Calculated properties

SSe<sub>3</sub>Ti<sub>2</sub> (space group C2/m, #12); rVV10; D<sub>calc</sub> 4.619 g/cm3; avg. NN distance r<sub>NN</sub> 2.517 angstrom; a 13.49 angstrom; cell length b 3.540 angstrom; lattice constant c 12.27 angstrom; angle β between the conventional lattice vectors a and c 116.4 deg
Mg5CdS6 (space group Cm); HSE; average volume per atom 23.1 Å³/atom
potassium sodium indium bromide KNaIn<sub>2</sub>Br<sub>4</sub> (space group P2/m, #10); r²SCAN; average volume per atom 34.0 Å³/atom
Ge3Sn (space group P3m1); GGA-PBEsol; ΔE<sub>f</sub> 0.06 eV per atom
vanadium molybdenum nitride VMoN (space group P4/nmm, #129); PBEsol+DMFT; maximum dynamically screened moment of a d shell in the paramagnetic state 0.206 μ_B; largest instantaneous d-electron local moment 1.759 μ_B; m*/m<sub>band</sub> 1.256
MgPSe (space group Pmn21); HSE; calculated bandgap energy 0.00 eV
AlB<sub>4</sub>N<sub>5</sub> (space group I-4m2, #119); LAK; hole eff. mass (directional harmonic avg.) 0.942 m₀
intermetallic Sc<sub>6</sub>Co<sub>4</sub>NiPd (space group I4/mmm, #139); HSE12; D(E) averaged from about 0.4 eV below to about 0.4 eV above E<sub>F</sub> 0.328 states/eV per atom; spin polarization near the Fermi level 35.15 %; largest local magnetic moment (spin contribution) 1.603 μ_B
AgF<sub>6</sub>Te (space group Fm-3m, #225), under biaxial strain of +1.6% in the (111) plane; HSE; lowest ω<sub>opt</sub>(Γ) (< 0 if imaginary) 35.66 1/cm
Ga (space group Cmcm), at 9 GPa; HSE; calculated bandgap energy 0.00 eV; vs expt.: Ga (Cmce) at ambient pressure: band gap 0 eV (a metal, no gap)
ZrTiTa4Mo6 (space group C2/m), at 5 GPa; r²SCAN; longest Ta bond length in the first coordination shell 2.783 angstrom; relative volume change -2.266 %
magnesium cadmium zinc telluride Mg<sub>2</sub>CdZnTe<sub>4</sub> (space group I-4, #82); PET-OMAD-S (machine-learned potential); C44 19.34 GPa; VRH Poisson's ratio 0.340; polycrystalline longitudinal sound velocity 3.476 km/s; shear sound speed (polycrystalline) 1.710 km/s; elastic Debye temperature θ<sub>D</sub> 179.8 K
scandium molybdenum carbide ScMoC<sub>2</sub> (space group P6<sub>3</sub>/mmc, #194); HSE; D(E) averaged from about 0.2 eV below to about 0.2 eV above E<sub>F</sub> 0.537 states/eV per atom
GeSiSn<sub>2</sub> (space group P3m1, #156); LDA; D(E) averaged from about 0.2 eV below to about 0.2 eV above E<sub>F</sub> 0.140 states/eV per atom
1T-hafnium disulfide, under 6 GPa pressure; rev-vdW-DF2; calculated lowest direct bandgap 1.403 eV
intermetallic Hf<sub>2</sub>ZrGa<sub>3</sub>Al<sub>6</sub> (space group Fmmm, #69), under biaxial strain of +0.8% in the (001) plane; PET-MAD-S 1.6 (machine-learned potential); average volume per atom 17.5 Å³/atom